Calculated properties

At the GGA-PBEsol level, hexagonal Al₄Pt₂GaSi (aluminum platinum gallium silicide) (P6̄m2) shows a density of states within about 0.2 eV of the Fermi level of 0.280 states/eV per atom. According to rev-vdW-DF2, fluorite cadmium(II) fluoride has a volume of 13 Å³/atom. In experiments on CdF2 (Fm-3m), the volume is 13.03 Å³/atom (diffraction). According to sX-LDA, Li2AlF5 (P4/mmm) (remark: doubtful: the cell isn't fully relaxed) has a theoretical band gap of 8.5 eV. According to GGA-PBEsol, YAu5As (P4/mmm) has a volume of 20 Å³/atom. According to GGA-PBEsol, tetragonal Ta-Mo-W compound TaMoW₃ (I4mm) has an elastic constant C33 of 492.7 GPa, an elastic constant C44 of 127.7 GPa, a Drude plasma energy (mean over directions) of 6.288 eV, a Drude plasma energy (in the basal plane) of 6.435 eV, a resistivity times mean free path, ρλ (mean over directions) of 11.23 10⁻¹⁶ Ω m² and a resistivity times mean free path, ρλ (in the basal plane) of 10.74 10⁻¹⁶ Ω m². According to DFT-LDA, rhombohedral Al₅As₂Sb₃ (R3̄m) has a density of states within about 0.2 eV of the Fermi level of 0.413 states/eV per atom. According to vdW-DF-cx, Ca2ZnO3 (C2/m) has a mean electron effective mass of 0.34 m_e. At the r2SCAN+D3(BJ) level, alpha-platinum(IV) oxide (P3̄m1) shows a formation energy of -0.6 eV/atom. Measurements on PtO2 (phase not stated) find a formation enthalpy of -133.98 kJ/mol, or -0.46287 eV/atom (298 K). According to PET-OMat-S (machine-learned potential), TiNiGe (P-62m) has a volume of 14 Å³/atom. According to HSE06+D3(BJ), Sr2CuZn (R3m) (on the lattice of Ba2CuZn) has a lowest optical phonon at the zone centre (negative if imaginary) of 61.55 cm⁻¹. At the r2SCAN meta-GGA level, tetragonal Mg-Ti-Cu-In compound MgTiCuIn (P4mm) shows a volume of 18 Å³/atom. According to BLYP, CrVO4-type indium vanadate (remark: without LO-TO splitting) has a highest zone-center phonon frequency of 893 cm-1. When it is measured, the highest zone-centre phonon is 918 cm⁻¹ (Raman). At the GW (G0W0@HSE06) level, rhombohedral CdAlSbSe (R3m) (-3% (0001) biaxial strain) shows a theoretical band gap of 1.5 eV. According to PBEsol+D3(BJ), monoclinic Sr₂Sn₂AsP (Pm) (remark: doubtful: it includes the strain energy of another functional's geometry) has an energy of mixing from SrSnAs and SrSnP in the Cmcm structure of 8.206 meV/atom. At the GGA-PBEsol level, monoclinic CsAgAsCl₆ (C2) (+1% uniaxial deformation along [001], cell otherwise fixed) (remark: doubtful: the average over energy may be far from the value at the Fermi level itself, and can even change the other way) shows a density of states within about 0.2 eV of the Fermi level of 0.576 states/eV per atom. According to mBEEF, LuAuO2 (P63/mmc) has a hole mass (harmonic mean over directions) of 0.717 m_e. According to HSE06 hybrid DFT, rhombohedral Rh-Pt-Ni-Al compound Rh₂PtNiAl₄ (R3̄m) (+3% [11̄00]/[0001] shear strain) has a density of states within about 0.2 eV of the Fermi level of 0.325 states/eV per atom, an energy relative to the unstrained cell of -3.996 meV/atom and a shear stress of -1.892 GPa. At the TASK level, tetragonal SiC (silicon carbide) (P4₂/mnm) (-0.8% (001) biaxial strain) shows a theoretical band gap of 2.9 eV. Experiment gives unstrained SiC (4H, P63mc) a band gap of 3.2 eV (298 K). At the CAM-B3LYP level, monoclinic YNbO₄ (yttrium niobate) (P2/c) (P = 2.5 GPa) shows a theoretical smallest direct gap of 8.586 eV. Measurements on YNbO4 (C2/c) at ambient pressure find a band gap of 4.1 eV. According to mBEEF, thortveitite (scandium disilicate) (C2/m) has a volume of 12 Å³/atom. Experiment gives Sc2Si2O7 (C2/m) a volume of 11.47 Å³/atom (diffraction). According to HSE06 hybrid DFT, trigonal Na₃F₂Cl (P3̄m1) has a theoretical smallest direct gap of 5.363 eV. At the r2SCAN+rVV10 level, trigonal TiReSeTe₃ (P3m1) shows a density of 7.596 g/cm³, a mean distance to the nearest neighbour of 2.675 Å, a lattice constant a of 3.616 Å, a lattice constant c of 13.44 Å and a mean distance from the Re site to its 6 nearest neighbours of 2.623 Å. According to r2SCAN meta-GGA, CsInS2 (C2/c) (remark: doubtful: two programs disagree under PBEsol) has a lattice constant a of 8.267 Å. At the GGA-PBEsol level, Y6BiO12 (R-3) shows a volume of 14 Å³/atom.